With PET-OMAD-S (machine-learned potential), we obtain for AuPd (R-3m) ((0001)-plane biaxial strain: +1%) an E_strain of 2.259 meV atom⁻¹ and a mean in-plane stress σ_∥ (positive = tensile) of 2.248 GPa. With DFT-PBEsol, we obtain for Ba2MnS6Si (P-3m1) a V/N of 21 Å3/atom. With DFT-r2SCAN, we obtain for MgZnO2 (Pmm2) (Pmm2 order) a mass density of 4.269 g/cm³, an avg. NN distance r_NN of 1.968 Å, a lattice parameter a of 3.226 Å, a b lattice parameter of 9.656 Å and a lattice parameter c of 4.558 Å. With DFT-PBE, we obtain for BrNaPSc (R3m) a CBM effective mass of 1.59 m_e. With SevenNet-0 (machine-learned potential), we obtain for ZrVMn (Imma) a compression modulus of 173 GPa. Calculations on monoclinic copper germanium sulfide (Cc) ((001)-plane biaxial strain: +2%) with DFT-PBEsol yield a V/N of 18 Å3/atom. With DFT-PBEsol, we obtain for AsPd3 (I-4) ((001)-plane biaxial strain: -2%) a calculated E_gap of 0.0 eV. With DFT-PBEsol, we obtain for Ge3Hf3N8 (R-3m) a mass density of 8.827 g/cm³, an avg. NN distance r_NN of 1.973 Å, a lattice parameter a of 6.153 Å, a lattice parameter c of 14.90 Å and a ⟨d⟩ from the Hf site to its 6 NNs of 2.154 Å. With vdW-DF-C09, we obtain for H8KLi3N4 (I-4) a CBM effective mass of 0.55 m_e. Calculations on HfZrGe2O8 (P2) with DFT-PBE yield a CBM effective mass of 0.64 m_e. With DFT-PBEsol, we obtain for a 2D form of HfS2Se6Sn3 (biaxially strained in plane by +0.75%) (remark: doubtful: the gap is so narrow that the bands may be inverted) a CBM effective mass of 0.34 m_e. Calculations on BiCu2InSb2 (R3m) with PET-OMat-S (machine-learned potential) yield a compression modulus of 54 GPa. With DFT (LDA), we obtain for B2Co3Y (P6/mmm) a calculated E_gap of 0.0 eV. As measured, it has a band gap of 0 eV (a metal, no gap). With vdW-DF-cx, we obtain for 3C-silicon carbide (-1.5% uniaxial deformation along [001], cell otherwise fixed) (remark: doubtful: the result may have an error that comes from the set-up or the analysis) a CBM effective mass of 0.30 m_e. When unstrained SiC (zincblende, F-43m) is measured, the electron mass is 0.31 m_e. Calculations on rosiaite-type lead metaantimonate with DFT-PBE yield a CBM effective mass of 0.41 m_e. Calculations on B2 MgPd with DFT-PBEsol yield a lattice parameter a of 3.145 Å, a mass density of 6.979 g/cm³, an avg. NN distance r_NN of 2.724 Å and a minimum nearest-neighbour distance for Pd of 2.724 Å. Experiment gives it a = 3.12 Å (diffraction). Calculations on BiIn5Sb4 (R3m) (under uniaxial strain of +1.5% in the [0001] direction) with PET-OMAD-S+D3(BJ) (machine-learned potential) yield a V/N of 34 Å3/atom. With PET-OMat-S+D3(BJ) (machine-learned potential), we obtain for Cd2SeTe (R3m) ((0001)-plane biaxial strain: +1.2%) a V/N of 32 Å3/atom. Calculations on CuGaSeTe (Cc) with DFT-r2SCAN yield a calculated lowest direct band-gap energy E_dir of 0.663 eV. In the lab, CuGaSeTe (I-42d) shows a band gap of 1.5 eV (film, optical transmittance and reflectance). Calculations on Ga2InN2Sb (P3m1) with r2SCAN+rVV10 yield a V/N of 18 Å3/atom. Calculations on RbCdGeAs2 (P-1) (-1.2% uniaxial strain along [100]) with DFT-PBE yield a V/N of 29 Å3/atom. When unstrained RbCdGeAs2 (P-1) is measured, the volume is 27.30 Å³/atom (173 K, diffraction). Calculations on a 2D form of BiSbSnTe4 (uniaxial strain of +2% in the sheet plane, transverse to the shortest primitive vector) with HSE06@PBE yield an EA of 4.3 eV. With DFT (LDA), we obtain for AlGaIn2O6 (Cm) a CBM effective mass of 0.21 m_e. With DFT-PBEsol, we obtain for Ag3Br2I (I4/mmm) a ΔE_f of -0.4 eV per atom. With DFT-PBE, we obtain for BST50 (BaSrTi2O6) (Cm) (under +5.4% shear between [100] and [010]) a CBM effective mass of 0.78 m_e. Calculations on Fe2MnNi (P4/mmm) with MEAM (force field) yield a V/N of 12 Å3/atom. With optB86b-vdW, we obtain for ZrRu3C (Pm-3m) a V/N of 14 Å3/atom. With PET-OMat-S (machine-learned potential), we obtain for C2SiZr (P6_3mc) a V/N of 14 Å3/atom. Calculations on Cl8I3Sb (P-1) (under uniaxial strain of -0.5% in the [100] direction) with PBE+D3(BJ) (remark: without LO-TO splitting) yield a top zone-centre optical mode of 342 cm⁻¹. Calculations on a sheet of AlCl3 (+2% biaxial strain in its plane) with HSE06@PBE yield an EA of 2.3 eV. Calculations on a 2D form of BiInSb4Se6Te3 (biaxially strained in plane by +1.2%) with r2SCAN+D4 yield a direction-averaged hole mass m_h (harmonic mean) of 0.576 m_e. Calculations on PTm9V4 (P6_3/mmc) with DFT-PBE yield a ΔE_f of -0.1 eV per atom.